First-principles data

With LDA, we obtain for rhombohedral Na$_{2}$Li$_{2}$TeSe (R3m) a reciprocal of the direction-averaged inverse hole effective mass of 0.592 m_0, a Hill shear modulus of 12.94 GPa, an isotropic Young's modulus in the Voigt–Reuss–Hill (VRH) scheme of 33.75 GPa, an elastic constant C$_{11}$ of 44.01 GPa and an elastic constant C$_{12}$ of 20.97 GPa.
With SevenNet-l3i5 (machine-learned potential), we obtain for rhombohedral GaAlN$_{2}$ (R3m) (at 0.5 GPa) an average volume per atom of 11.1 Å3/atom.
Calculations on monoclinic Hg$_{2}$ZnTe$_{3}$ (C2) (+0.5% strain applied along the [001] axis) with PBE0@PBE yield a calculated electronic band gap of 1.43 eV.
With PBEsol, we obtain for NaYAsBr (P4/mmm) a lowest zone-centre optic mode frequency (negative when imaginary) of 61.50 1/cm.
Calculations on rhombohedral Li$_{2}$MgMn$_{3}$O$_{8}$ (R$\bar{3}$m) (+1.2% strain applied along the [0001] axis) with PET-OMat-S (machine-learned potential) yield a strain energy of 0.695 meV/atom and an applied uniaxial stress (σ > 0 for tension) of 1.806 GPa.
With PBE, we obtain for half-Heusler MgAuSn (at 3 GPa) a density of states within about 0.2 eV of the Fermi energy of 0.340 states/eV per atom, a ⟨v$_{F}$⟩ of 10.07 10⁵ m/s, an intraband plasma frequency ω$_{p}$ (isotropic average) of 6.603 eV and a direction-averaged ρλ of 12.14 10⁻¹⁶ Ω m².
With PBEsol, we obtain for trigonal ScAlGaN$_{3}$ (P3m1) a bulk modulus K of 231 GPa.
With PBE+D3(BJ), we obtain for rhombohedral InGaAsSb (R3m) (ε$_{biax}$ = +1% in the (0001) plane) a density of states within about 0.2 eV of the Fermi energy of 0.090 states/eV per atom.
With SevenNet-l3i5 (machine-learned potential), we obtain for tetragonal Tl$_{2}$SbBi (P$\bar{4}$m2) an average volume per atom of 41.5 Å3/atom.
With PBE, we obtain for orthorhombic OsSe$_{2}$ (Pnnm) a Θ$_{D}$ (elastic) of 372.6 K.
With MACE-MPA-0 (machine-learned potential), we obtain for fcc Fe (Fm$\bar{3}$m) (remark: not the ground state) an average volume per atom of 10.3 Å3/atom. Experiment gives Fe (Fm-3m) a volume of 11.58 Å³/atom (diffraction).
Calculations on orthorhombic Ta$_{3}$NbC$_{4}$ (Pmmm) (-0.75% strain applied along the [001] axis) with PBEsol (remark: doubtful: the k-mesh, or the interpolation on it, may be too coarse) yield a density of states within about 0.2 eV of the Fermi energy of 0.318 states/eV per atom.
Calculations on tetragonal In$_{5}$GaP$_{6}$ (P$\bar{4}$m2) with PBEsol yield an average volume per atom of 24.4 Å3/atom.
With PBEsol, we obtain for hexagonal InCuGa$_{2}$O$_{4}$ (P$\bar{6}$m2) (+3.38% shear, axes [0001] and [11$\bar{2}$0]) a calculated electronic band gap of 0.00 eV.
With SevenNet-l3i5 (machine-learned potential), we obtain for trigonal Cu$_{2}$GaAlO$_{4}$ (P$\bar{3}$m1) an elastic constant C$_{44}$ of 32.47 GPa, a ν (Hill average) of 0.327, a v$_{L}$ (polycrystal) of 6.707 km s⁻¹, a shear sound speed (polycrystalline) of 3.399 km s⁻¹ and a Θ$_{D}$ (elastic) of 513.6 K.
Calculations on trigonal NiAg$_{9}$Al$_{2}$ (P$\bar{3}$m1) (at 2.5 GPa) with CHGNet 0.3.0 (machine-learned potential) yield an average volume per atom of 16.7 Å3/atom.
Calculations on rhombohedral YZrS$_{2}$ (R$\bar{3}$m) with r2SCAN yield a density of states within about 0.2 eV of the Fermi energy of 0.452 states/eV per atom and a ⟨v$_{F}$⟩ of 7.509 10⁵ m/s.
Calculations on cubic Ti$_{4}$Co$_{7}$Al$_{6}$ (Im$\bar{3}$m) with AM05 yield a calculated electronic band gap of 0.00 eV.
Calculations on trigonal ZrSn$_{3}$Se$_{8}$ (P$\bar{3}$m1) (-1.5% strain applied along the [1$\bar{1}$00] axis) with PBE+D3(BJ) yield an average volume per atom of 25.1 Å3/atom.
Calculations on MgZnSe2 (R3m) with HSE06@PBE yield a calculated E$_{g}$ (direct) of 2.473 eV.
With PBEsol, we obtain for Mn2Se3 (R-3c) (on the lattice of Mn2S3) a density of states within about 0.2 eV of the Fermi energy of 0.691 states/eV per atom and a largest atomic spin magnetic moment of 1.335 μB.
With PET-OMAD-S+D3(BJ) (machine-learned potential), we obtain for monoclinic WSTe (Cm) (-1.6% strain applied along the [100] axis) an average volume per atom of 20.0 Å3/atom.
Calculations on rhombohedral GeBi$_{2}$Te$_{4}$ (R$\bar{3}$m) (at 4.5 GPa) with rev-vdW-DF2 yield an average volume per atom of 29.6 Å3/atom. As measured, GeBi2Te4 (R-3m) at ambient pressure has a volume of 29.61 Å³/atom (diffraction).
With PBEsol, we obtain for Mg4Zn3O7 (R-3m) (+0.75% uniaxial strain along [0001]) a calculated E$_{g}$ (direct) of 2.692 eV.